## anatase titania (I41/amd), C2/c before relaxation
PBEsol results
computed band gap: 2.08 eV
experiment: optical gap = 3.2 eV (the edge, not the first allowed direct transition, at room temperature, by optical absorption)

## β-Si3N4 (P63/m), +2% uniaxial strain along [1-100]
HSE06@PBE results
computed band gap: 5.80 eV
experiment: unstrained Si3N4 (amorphous): band gap = 5.0 eV (stoichiometric)

## Cu2CdSnO4 (P-3m1), (11-20) in-plane biaxial strain of +1.6%
PBE results
computed band gap: 0.00 eV

## AgInAsCl (I212121), -0.5% biaxial strain in the (001) plane
LDA results
remark: doubtful: the gap is so narrow that the bands may be crossed or inverted
computed band gap: 0.08 eV

## GeSn2ZnO4 (Imm2), at 3 GPa
r2SCAN results
computed band gap: 1.25 eV

## AuGaSSe (P3m1)
PBE+D3(BJ) results
computed band gap: 0.00 eV

## scandium sesquisulfide (C2/m), -0.5% uniaxial strain parallel to [010]
PBE results
computed band gap: 0.98 eV
experiment: unstrained Sc2S3 (Fddd): band gap = 2.8 eV

## wurtzite indium(III) phosphide, +1.2% uniaxial strain parallel to [0001]
GW (G0W0@LDA) results
computed band gap: 1.18 eV
experiment: InP (P63mc): band gap = 1.42 eV (nanostructure, 300 K, photoluminescence)

## ordered MoS1.5Se0.5, two-dimensional crystal, uniaxial strain of -0.75% parallel to the shortest primitive vector
GFN1-xTB (tight binding) results
computed band gap: 1.30 eV

## In3Ga2AlAs6 (P-4m2), +3.6% uniaxial strain parallel to [100]
PBEsol results
computed band gap: 0.00 eV

## ordered CuIn0.5Al0.5O2 (P-3m1), -1.5% uniaxial strain parallel to [0001]
GW (G0W0@PBEsol) results
computed band gap: 1.78 eV

## thallous oxide, two-dimensional crystal
r2SCAN results
computed band gap: 1.26 eV

## ordered Ba2Zr0.5Ti0.5SnO6 (I4/mmm), (100) in-plane biaxial strain of -1%
r²SCANh results
computed band gap: 3.73 eV

## KYInTaO6 (P4mm)
HSE06@PBE results
computed band gap: 3.91 eV

## MnCoB4 (Pmm2), (001) in-plane biaxial strain of +2.4%
PBE results
computed band gap: 0.00 eV

## PrHg2 (P6/mmm)
LDA results
remark: not the ground state
computed band gap: 0.00 eV